compound	space group	system	theory	remark	result	experiment
ordered ZnSe₀.₅Te₀.₅	Cm, no. 8	-	PBE	-	energy relative to the P3m1 order -4.340 meV/atom	-
wurtzite AlP	-	(112̄0) in-plane biaxial strain of -1.2%	r2SCAN	-	hole mass (harmonic mean over directions) 0.474 m_e; energy relative to the unstrained cell 3.436 meV/atom; mean in-plane stress, positive in tension -2.240 GPa	-
hafnium zirconium titanium oxide (HfZr₂TiO₈)	Cm, no. 8	-	SevenNet-0 (machine-learned potential)	-	volume 14.0 Å³ per atom	-
VOCl	-	two-dimensional crystal, biaxial strain ε∥ = -1%	PBEsol	-	density of states within about 0.2 eV of the Fermi level 0.841 states/eV per atom; spin polarisation near the Fermi level 100 %; largest spin moment on one atom 1.848 μB; energy relative to the unstrained cell 2.330 meV/atom; mean in-plane stress, positive in tension -1.462 N/m	-
B11 ZrAg	P4/nmm	-	rVV10	-	volume 20.5 Å³ per atom	volume = 19.85 Å³/atom (diffraction)
InS	C2/m	-	PET-OMat-S (machine-learned potential)	doubtful: it includes the strain energy of another functional's geometry	energy of formation -0.49 eV per atom	InS (Pnnm): formation enthalpy = -133.9 kJ/mol, or -0.6939 eV/atom (298 K)
Cu₃Zn₃OS₅	P3m1, no. 156	under an applied pressure of 1 GPa	LDA	-	volume 15.8 Å³ per atom	-
Pt-Ru compound PtRu₃	R3̄m, no. 166	uniaxial strain ε = -3% along [11̄00]	PBEsol	-	lattice constant c 26.63 Å; density 15.25 g/cm³; mean distance to the nearest neighbour 2.627 Å; shortest distance from Pt to its first shell of neighbours 2.631 Å; longest distance from Pt to its first shell of neighbours 2.769 Å; mean transverse strain 0.790 %	-
GeSi₂N₄	Cc, no. 9	uniaxial strain ε = -1% along [001]	HSE06@PBE	-	theoretical band gap 4.96 eV	-
zirconium molybdenum sulfide (ZrMoS₄)	P6̄m2, no. 187	(0001) in-plane biaxial strain of +2%	rev-vdW-DF2	-	lattice constant a 3.423 Å; lattice constant c 12.14 Å; density 4.253 g/cm³; mean distance to the nearest neighbour 2.513 Å; shortest distance from Zr to its first shell of neighbours 2.550 Å; longest distance from Zr to its first shell of neighbours 2.550 Å	-
NiAs-type MnSe	-	+2% (0001) biaxial strain, out-of-plane dimension fixed	PBE	-	largest spin moment on one atom 3.998 μB; energy relative to the unstrained cell 5.367 meV/atom; mean in-plane stress, positive in tension 2.638 GPa	-
bismuth antimonide (BiSb)	Fm3̄m, no. 225	-	PBE+D4	-	mean Fermi velocity 7.261 10⁵ m/s; energy relative to the P2/m structure 10.65 meV/atom	-